DFT results

| Crystal | Space group | Case | Theory | Remark | Volume [Å³ per atom] | expt. |
|---|---|---|---|---|---|---|
| Ca2Co2SiO7 | P-421m | - | PBE+U | - | 13.2 | - |
| CdZn3Se2Te2 | Pm | -1.2% biaxial strain in the (001) plane | r2SCAN | - | 26.5 | - |
| LiZn | Pm$\bar{3}$m, #221 | - | PBEsol | - | 14.0 | LiZn (Fd-3m): volume 15.14 Å³/atom (diffraction) |
| In$_4$TeSe$_2$S | P3m1, #156 | - | PBE+D3(BJ) | - | 30.1 | - |
| In$_4$P$_2$AsSb | P$\bar{4}$2m, #111 | - | LDA | - | 27.7 | - |
| hafnium germanate | P$\bar{4}$m2, #115 | - | PBE | - | 10.9 | HfGeO4 (I41/a): volume 10.34 Å³/atom (diffraction) |
| Mg2ScTa | Pmm2 | -1% biaxial strain in the (001) plane | MACE-MPA-0 (machine-learned potential) | - | 20.4 | - |
| In2GaP3 | Imm2 | -1.6% uniaxial strain along [010] | PET-OMAD-S (machine-learned potential) | - | 23.4 | - |
| copper gallium diselenide | P4/mmm, #123 | - | PBEsol | - | 17.9 | CuGaSe2 (I-42d): volume 21.76 Å³/atom (293 K, diffraction) |
| ZrTa$_2$C$_3$ | P$\bar{3}$m1, #164 | +2.4% [0001] uniaxial strain | PET-OMAD-S (machine-learned potential) | - | 11.5 | - |
| NaSbF6 | Fm-3m | - | rev-vdW-DF2 | - | 19.0 | volume 17.13 Å³/atom (diffraction) |
| empressite (AgTe) | - | biaxial ε$_∥$ = -1.2%, (001) plane | PBE | - | 27.1 | unstrained AgTe (Pnma): volume 25.74 Å³/atom (diffraction) |
| MoRu2Al | Fm-3m | - | r2SCAN | - | 14.1 | - |
| CsZnCoF$_6$ | Imma, #74 | - | PBE+U | - | 16.2 | - |
| wurtzite ZnO | P63mc | -1.2% uniaxial strain along [0001] | CHGNet 0.3.0 (machine-learned potential) | - | 12.3 | unstrained ZnO (P63mc): volume 11.90 Å³/atom (293 K, diffraction) |
| CdZnO$_2$ | P$\bar{4}$m2, #115 | - | PBEsol | - | 13.8 | - |
| MoVSe$_4$ | P$\bar{6}$m2, #187 | biaxial ε$_∥$ = -0.75%, (0001) plane | rev-vdW-DF2 | - | 20.0 | - |
| titanium | Im$\bar{3}$m, #229 | - | PBEsol | - | 16.5 | volume 17.68 Å³/atom (298 K, diffraction) |
| Hf$_3$SiCN$_3$ | P4mm, #99 | - | PBE | - | 11.6 | - |
| Ga$_4$P$_3$As | P$\bar{4}$m2, #115 | biaxial ε$_∥$ = -2.4%, (001) plane | PBE+D3 | - | 20.9 | - |
| SnO2 | P6322 | - | PBEsol | - | 24.0 | SnO2 (P42/mnm): volume 11.92 Å³/atom (diffraction) |
| WMoO$_6$ | P4mm, #99 | at a pressure of 6 GPa | MACE-MPA-0 (machine-learned potential) | - | 14.0 | - |
| In2Ga2PAs2Sb | Pmm2 | +1.6% uniaxial strain along [001] | PBEsol+D3(BJ) | - | 25.5 | - |
| LaAlTa$_2$O$_8$ | C2, #5 | - | MACE-MPA-0 (machine-learned potential) | - | 13.5 | - |
| Ta$_2$Ir$_3$Cu$_3$ | P$\bar{4}$m2, #115 | at a pressure of 15 GPa | PET-OMat-S (machine-learned potential) | - | 13.6 | - |
| LuNbO4 | P-4m2 | - | revPBE | - | 11.9 | - |
| CSi$_3$ | P3m1, #156 | - | Tersoff (force field) | - | 14.6 | - |
| FePt$_4$Ni$_3$ | P4mm, #99 | - | PBE | - | 13.6 | - |
| VNbO$_4$ | Pc, #7 | biaxial ε$_∥$ = +1.6%, (001) plane | CHGNet 0.3.0 (machine-learned potential) | - | 11.8 | - |
| TiCu$_3$O$_4$ | P2/m, #10 | - | r2SCAN | - | 11.5 | - |
| MgZn$_2$O$_3$ | P$\bar{3}$m1, #164 | biaxial ε$_∥$ = +3%, (0001) plane | SevenNet-0 (machine-learned potential) | - | 10.4 | - |
| NiCu$_2$Al | Cmmm, #65 | - | EAM (force field) | doubtful: it relaxed to a cell whose proportions differ from the given one's by over 8% | 12.8 | - |